{"formula": "IrNiGe", "sg": "P63/mmc", "xc": "rev-vdW-DF2", "DOS within ~0.2 eV of EF [states/eV per atom]": 0.556}
{"formula": "hcp cobalt metal", "xc": "PBE", "DOS within ~0.2 eV of EF [states/eV per atom]": 0.897, "⟨vF⟩ [10⁵ m/s]": 3.568, "spin polarization near the Fermi level [%]": -65.87, "largest local spin magnetic moment μ_spin [μ_B]": 1.642, "lab value": "ordered moment 1.71 μB (powder, for Co)"}